## fluorite-type NbH2 (space group Fm-3m)
LDA results
elastic tensor component C44: 91.89 GPa
νH: 0.317
longitudinal acoustic velocity (polycrystalline average): 6.698 km/s
polycrystalline transverse sound velocity: 3.470 km/s
elastic-constant Debye temperature TD: 589.2 K

## body-centered cubic molybdenum
AM05 results
elastic tensor component C44: 110.1 GPa
νH: 0.303
longitudinal acoustic velocity (polycrystalline average): 6.623 km/s
polycrystalline transverse sound velocity: 3.521 km/s
elastic-constant Debye temperature TD: 471.1 K
lab value: C44 110 GPa (bcc, single crystal, 298 K), Poisson's ratio 0.307, longitudinal speed of sound 6.25 km/s (polycrystal, 295 K), transverse speed of sound 3.4 km/s (293 K), Debye temperature 470 K (calorimetric, low-temperature limit)

## HfSiC2 (space group R3m)
PET-OMat-S (machine-learned potential) results
elastic tensor component C44: 21.72 GPa
νH: 0.347
longitudinal acoustic velocity (polycrystalline average): 5.685 km/s
polycrystalline transverse sound velocity: 2.751 km/s
elastic-constant Debye temperature TD: 388.0 K

## ordered W0.5Mo0.5N (space group P63/mmc)
PET-OMat-S (machine-learned potential) results
elastic tensor component C44: 208.1 GPa

## HfNiSi2 (space group P4/mmm)
MACE-MPA-0 (machine-learned potential) results
elastic tensor component C44: 79.30 GPa
νH: 0.353
longitudinal acoustic velocity (polycrystalline average): 5.383 km/s
polycrystalline transverse sound velocity: 2.563 km/s
elastic-constant Debye temperature TD: 355.5 K

## LaZnSbO (space group P4/nmm)
SevenNet-0+D3(BJ) (machine-learned potential) results
elastic tensor component C44: 24.55 GPa
νH: 0.327
longitudinal acoustic velocity (polycrystalline average): 3.639 km/s
polycrystalline transverse sound velocity: 1.846 km/s
elastic-constant Debye temperature TD: 223.9 K

## ordered Ta0.25Nb0.75N (space group P3m1)
MACE-MPA-0 (machine-learned potential) results
elastic tensor component C44: 40.50 GPa
νH: 0.411
longitudinal acoustic velocity (polycrystalline average): 5.779 km/s
polycrystalline transverse sound velocity: 2.244 km/s
elastic-constant Debye temperature TD: 323.2 K

## ordered Hf0.25Zr0.75O2 (space group R-3m)
MACE-MPA-0 (machine-learned potential) results
elastic tensor component C44: 158.9 GPa
νH: 0.335
longitudinal acoustic velocity (polycrystalline average): 7.023 km/s
polycrystalline transverse sound velocity: 3.497 km/s
elastic-constant Debye temperature TD: 520.6 K

## TaNb2CN2 (space group P-6m2)
MACE-MPA-0 (machine-learned potential) results
elastic tensor component C44: 76.19 GPa
νH: 0.342
longitudinal acoustic velocity (polycrystalline average): 6.883 km/s
polycrystalline transverse sound velocity: 3.375 km/s
elastic-constant Debye temperature TD: 506.1 K

## Zr2CN (space group P4/mmm)
SevenNet-0 (machine-learned potential) results
elastic tensor component C44: 103.4 GPa
νH: 0.278
longitudinal acoustic velocity (polycrystalline average): 7.737 km/s
polycrystalline transverse sound velocity: 4.289 km/s
elastic-constant Debye temperature TD: 608.8 K

## Li2AgSn (space group Fm-3m)
GGA-PBEsol results
elastic tensor component C44: 47.37 GPa
νH: 0.328

## scandium (space group Im-3m)
GGA-PBE results
elastic tensor component C44: 32.01 GPa
νH: 0.408
lab value: Sc (α, P63/mmc): Poisson's ratio 0.279